crystal & symmetry & case & method & remark & result & lab value \\
\hline
cubic HfSb & No. 198 & - & PET-OMat-S (machine-learned potential) & - & average volume per atom 22 Å3/atom & - \\
tetragonal AgSO4 & No. 82 & - & HSEsol & - & density of states within about 0.2 eV of the Fermi energy 0.489 states/eV per atom & - \\
tetragonal MgIn8 & No. 139 & point defect Cu_Mg, on 1 of 4 sublattice sites & DFT-r2SCAN & doubtful & substitutional energy 1.0 eV & - \\
trigonal Pb2SnS2Te & No. 164 & - & DFT-r2SCAN & - & average volume per atom 28 Å3/atom & - \\
monoclinic In5Al3As8 & No. 8 & point defect Fe_Al (site 2 of 3), on 1 of 6 sublattice sites & DFT-PBEsol & doubtful: the moment doesn't fit the electron count, so bands are partly filled on this k-mesh & total magnetic moment per cell 3.739 μ_B; highest spin moment of any atom 2.911 μ_B & - \\
Ag2SiTe3 & Cmc21 & - & DFT (LDA) & - & electron effective mass 0.07 m0 & - \\
hexagonal Ca3TeC3 & No. 187 & - & DD-RSH-CAM & - & E_onset (α = 10 μm⁻¹) 2.978 eV; R(589 nm) 19.63 %; real part of the complex refractive index at 589 nm 2.591; extinction coefficient κ (λ = 589 nm) 0.000; real part of the complex refractive index at 193 nm 2.223; extinction coefficient κ (λ = 193 nm) 1.414 & - \\
tetragonal La2YP2 & No. 127 & - & DFT-PBEsol & - & ΔE_f -1.3 eV atom⁻¹ & - \\
rhombohedral V2AlN & No. 166 & (11-20) face, 5.7 Å thick film & PBEsol+DMFT & - & largest paramagnetic-state d-shell local moment at long times 0.543 μ_B; largest equal-time local magnetic moment of any d shell 1.935 μ_B; QP mass enhancement 1.445 & - \\
L12 TiAl3 & No. 221 & point defect Pb_Ti, on 1 of 8 sublattice sites & PET-OMat-S (machine-learned potential) & - & substitutional energy 3.6 eV & - \\
V4FeGe3 & I4/mcm & (101) surface, 8.5 Å film & DFT-PBEsol & - & density of states within about 0.2 eV of the Fermi energy 0.768 states/eV per atom; spin polarisation of the electronic states near the Fermi level 5.73 %; highest spin moment of any atom 1.927 μ_B & - \\
monoclinic AuInBi & No. 12 & - & PET-MAD-S 1.6 (machine-learned potential) & - & average volume per atom 26 Å3/atom & - \\
hexagonal Ca2Pd6As3 & No. 189 & - & DFT-HSE06 & doubtful: it includes the strain energy of another functional's geometry & ΔE_f -0.9 eV atom⁻¹ & - \\
rhombohedral MgLa2HfO6 & No. 148 & (11-20) face, 11.4 Å thick film & vdW-DF-C09 & doubtful: it includes the strain energy of another functional's geometry & specific surface energy 1.5 J m⁻² & - \\
VPt3 & - & film, in (001) orientation,, ~9 Å slab cut parallel to {0001} of the hexagonal parent structure, with Pd occupying the outermost Pt sites & DFT-r2SCAN & doubtful & E_vac − E_F 4.9 eV & - \\
hexagonal Y2Ni3Cu & No. 194 & point defect V_Y (q = 0), 36 atoms per supercell, pure elements as reference & vdW-DF2 & doubtful: it includes the strain energy of another functional's geometry & E_f -0.8 eV & - \\
tetragonal B5N4P & No. 82 & (100) face, 12.1 Å thick film & DFT-PBEsol & - & calculated E_gap 0.9 eV & - \\
orthorhombic PuBr3 & No. 63 & point defect La_Pu, on 1 of 6 sublattice sites & rVV10 & - & substitutional energy -1.4 eV & - \\
orthorhombic MgCd2S3 & No. 36 & (010) face, 7.1 Å thick film & WC & - & CBM depth below vacuum 3.8 eV & - \\
monoclinic ZrPd6Au2 & No. 12 & point defect V_Zr (q = 0), 36-atom supercell & DFT-r2SCAN & - & mean outward displacement of first-shell atoms from the defect site -0.027 Å; max. displacement of host atoms 0.079 Å & - \\
tetragonal EuNiGe3 & No. 107 & - & DFT-PBEsol & - & a 4.286 Å; lattice parameter c 9.723 Å & a = 4.338, c = 9.895 Å (powder X-ray diffraction) \\
tetragonal Pd3CuGa2 & No. 123 & (110) face, 6.6 Å thick film & DFT-r2SCAN & - & E_vac − E_F 4.8 eV & - \\
InCrS3 & - & point defect P_S (next to 1 Cr and 2 In) in a sheet, on 1 of 12 sublattice sites & HSEsol & doubtful & valence band maximum below the vacuum level 6.4 eV & - \\
tetragonal La2Pd3AuGa4 & No. 115 & point defect Au_La (q = 0), 30-atom supercell & HLE17 & - & density of states within about 0.4 eV of the Fermi energy 1.124 states/eV per atom & - \\